Simulation summary

[r²SCAN+rVV10] Be7P2Se4 [P63/mmc]: atomic volume = 15.8 Å3/atom
[r²SCAN+rVV10 with independent particles and HSE06's gap] AgAlTe2 [I-42d]: ε∞ (IPA) = 7.42, polarization-dependent absorption edge shift = 0.18 eV, α at λ = 589 nm = 0.00 per μm
[r²SCAN+rVV10] PdTeS [Cc]: net magnetization = 0.00 μB/atom
[r²SCAN+rVV10] Ga2SiAsSe2 [P3m1, no. 156]: enthalpy of formation = -0.48 eV atom⁻¹
[a learned potential, harmonic, on a structure that the potential relaxed and DFT didn't] CsNaHfF6 [F-43m, no. 216]: wavenumber of the lowest-lying q = 0 optical phonon computed with an ML potential (negative for an unstable mode) = 86 1/cm, ω_max(Γ) (MLIP, no LO-TO splitting) = 598 1/cm, phonon ω_min over cell-doubling q (ML potential, < 0 if imaginary) = 41 1/cm, MLIP minimum phonon frequency ω_min (negative if imaginary, otherwise 0) = 0 1/cm, maximum phonon frequency (machine-learning potential) = 598 1/cm, average phonon frequency from a machine-learning interatomic potential = 229 1/cm
[r²SCAN] KNaCdO2 [C2/c, no. 15]: electron band mass = 0.38 m0
[PBEsol, quasi-harmonic to first order] YB2C2 [Pbam, no. 55]: αL (directional mean, 300 K, PBEsol) = 4.9 ×10⁻⁶ K⁻¹, linear thermal expansivity α averaged from 300 K to 1000 K using the PBEsol functional = 6.5 ×10⁻⁶ K⁻¹, thermodynamic Gruneisen parameter γth from PBEsol at room temperature = 1.10, PBEsol thermal pressure coefficient at room temperature = 2.45 MPa/K
[r²SCAN+rVV10] ReO2F [P4/mmm]: atomic volume = 14.0 Å3/atom
[r²SCAN] YAl6SiP8 [P3m1, no. 156]: enthalpy of formation = -0.71 eV atom⁻¹
[r²SCAN] α-NaFeO2: maximum atomic magnetic moment μ_max = 3.90 Bohr magnetons, saturation magnetic polarisation Js = 0.00 T, E(lowest non-FM order) − E(FM) = -18.3 meV per magnetic atom; vs observed: saturation moment per atom = 1.25 μB (in a saturating field, pulsed-field magnetization to 25 T); NaFeO2 (β, Pna21): ordered moment = 4.2 μB (for Fe, 290 K)
[r²SCAN, of the electrons alone, at long wavelengths] Pb5Re2O12 [P-1, no. 2]: real part of the refractive index = 2.107, birefringence = 0.087
[r²SCAN with independent particles and HSE06's gap, at 589 nm] Ba2SbO4 [C2/m, no. 12], gap: HSE06, wavelength: 589, thickness: 500: sub-direct-gap refractive index n(589 nm) = 2.44, double refraction at 589 nm (if that is longer than the direct-gap wavelength) = 0.403
[r²SCAN] Th2Pb [I4/mmm, no. 139]: enthalpy of formation = -0.35 eV atom⁻¹
[r²SCAN] ThSnH [Cmcm]: enthalpy of formation = -0.56 eV atom⁻¹
[r²SCAN+rVV10] Li4SrSb2 [R-3m, no. 166]: calculated Kane parameter Ep for the transition across the lowest direct bandgap = 0.35 eV
[r²SCAN+rVV10] CaAuZn2P2 [P63/mmc, no. 194]: net magnetization = 0.00 μB/atom